Calculated properties

Task: estimate the HSE12s result for the (101) surface of LaAuO (P4/nmm) (7.0 Å film).
Answer: calculated Eg^dir 1.067 eV

Q: What does hybrid DFT (HSE06) give for the (010) face of InAlBSb3 (Imm2, no. 44) (thickness t = 8.3 Å) (remark: doubtful)?
A: The calculated Eg^dir is 0.501 eV.

Task: estimate the DFT (r2SCAN) result for the (100) surface of TlHF2 (I4/mcm) (14.6 Å film).
Answer: calculated Eg^dir 4.202 eV

Experimentally, LiMgN (alloy, Fm-3m) has a band gap of 3.3 eV.
Q: What does WC give for LiMgN (lithium magnesium nitride) (F-43m, no. 216)?
A: The calculated Eg^dir is 2.508 eV.

Q: What does r2SCAN+D3(BJ)-ATM give for the indium gallium aluminum oxide InGaAl2O6 (C2/c, no. 15)?
A: The calculated Eg^dir is 2.530 eV.

Q: What does HISS give for the (010) face of Ca6SeTe5 (C2/m, no. 12) (thickness t = 13.2 Å)?
A: The calculated Eg^dir is 2.633 eV.

Task: estimate the hybrid DFT (HSE06) result for the (100) face of Ba4SbTe2Cl (I4/mmm, no. 139) (thickness t = 10.3 Å).
Answer: calculated Eg^dir 1.291 eV

Q: What does HSEsol give for the (010) face of gallium aluminum arsenide GaAl2As3 (Cmc2_1, no. 36) (thickness t = 10.4 Å)?
A: The calculated Eg^dir is 2.036 eV.

Task: estimate the DFT (PBEsol) result for the (010) face of Cu2ZnSiSSe3 (Cm, no. 8) (thickness t = 15.4 Å).
Answer: calculated Eg^dir 1.052 eV

Q: What does HISS give for the (11-20) surface of Y2NiZnO6 (R-3) (8.1 Å film)?
A: The calculated Eg^dir is 2.604 eV.

Q: What does hybrid DFT (HSE06) give for the (001) face of calcium magnesium tantalum nitride CaMgTaN3 (P2_1/m, no. 11) (thickness t = 7.7 Å)?
A: The calculated Eg^dir is 2.593 eV.

Task: estimate the hybrid DFT (HSE06) result for the (010) face of Li2S (lithium sulphide) (Pnma, no. 62) (thickness t = 7.5 Å).
Answer: calculated Eg^dir 3.934 eV